At the HSEsol level, strontium selenogallate [Cccm, no. 66] shows a calculated band gap of 2.74 eV.

In the lab, MnCoSb (Fm-3m) shows a saturation moment per atom of 1.333 μB (magnetization). At the DFT-r2SCAN level, MnCoSb [R-3m] shows a largest atomic moment of 3.90 μB, a magnetisation of 1.00 T, a size of the spin polarisation at Fermi level of 11 % and a lead of parallel spins over the best other order of 59.4 meV per magnetic atom.

As measured, CaNiGeH (P4/nmm) has a volume of 15.52 Å³/atom (diffraction). According to DFT-r2SCAN, CaNiGeH [P4/nmm, no. 129] has a volume of 15.3 Å³/atom.

At the DFT-PBE level, HoPd2Ge [Pnma] shows a shear modulus of 43.8 GPa and a Young's modulus of 117 GPa.